{"compound": "MnGaAl₃ intermetallic", "space_group": "Imma, No. 74", "system": "+0.75% (001) biaxial strain", "method": "PET-OMat-S (machine-learned potential)", "average volume per atom [Å^3/atom]": 16}
{"compound": "Cr₂Ir intermetallic", "space_group": "Fd3̄m, No. 227", "method": "BEEF-vdW", "average volume per atom [Å^3/atom]": 12}
{"compound": "HfTi2Cu", "space_group": "P4/mmm", "method": "HSE06", "DOS within ~0.2 eV of EF [states/eV per atom]": 0.471, "mean Fermi speed [10⁵ m/s]": 3.197}
{"compound": "Ag₃SH₂", "space_group": "Immm, No. 71", "system": "with the lattice vectors of Ag₃SF₂", "method": "r2SCAN", "mean NN distance [Å]": 2.120, "avg. NN distance at the H site (4 neighbors) [Å]": 2.227}
{"compound": "cesium mercury thallium chloride CsHgTlCl₆", "space_group": "P312, No. 149", "system": "uniaxial [112̄0] strain of +2%", "method": "AM05", "remark": "doubtful", "directionally averaged hole effective mass (harmonic mean) [m0]": 8.314}
{"compound": "In₅BP₂As₄", "space_group": "P4mm, No. 99", "method": "vdW-DF-cx", "remark": "doubtful", "DOS within ~0.4 eV of EF [states/eV per atom]": 0.400}
{"compound": "C4H6N2S2Sn", "space_group": "Pmmn", "method": "rVV10", "computed energy gap [eV]": 3.5}
{"compound": "C₆H₇N₃OS", "space_group": "P2₁/c, No. 14", "system": "at a pressure of 4 GPa", "method": "HSE06+D3", "computed energy gap [eV]": 3.1}
{"compound": "iron copper aluminum carbide Fe₂CuAlC", "space_group": "P4/mmm, No. 123", "method": "PBEsol+DMFT", "largest paramagnetic-state d-shell local moment at long times [μB]": 0.653, "max. instantaneous d moment [μB]": 1.811, "QP mass enhancement": 2.037}
{"compound": "SbN₂F₅", "space_group": "Immm, No. 71", "method": "HSE06+D3", "remark": "doubtful: two programs disagree under rev-vdW-DF2", "length of lattice vector b [Å]": 7.790, "c lattice constant [Å]": 8.888}
{"compound": "GeBi6Te10", "space_group": "R-3m", "system": "-3.6% biaxial strain in the (0001) plane", "method": "HSE06+D3(BJ)", "computed minimum direct band gap [eV]": 1.236}
{"compound": "calcium manganese phosphide CaMn₂P₂", "space_group": "I4/mmm, No. 139", "system": "-1% (001) biaxial strain", "observed": "CaMn2P2 (P-3m1): ordered moment = 4.2 μB (for Mn, give or take 0.5, at a low temperature, by neutron diffraction, on a single crystal)", "method": "r2SCAN", "DOS within ~0.2 eV of EF [states/eV per atom]": 0.451, "spin polarisation of the electronic states near the Fermi level [%]": -36.46, "maximum spin magnetic moment on a single atom [μB]": 1.598}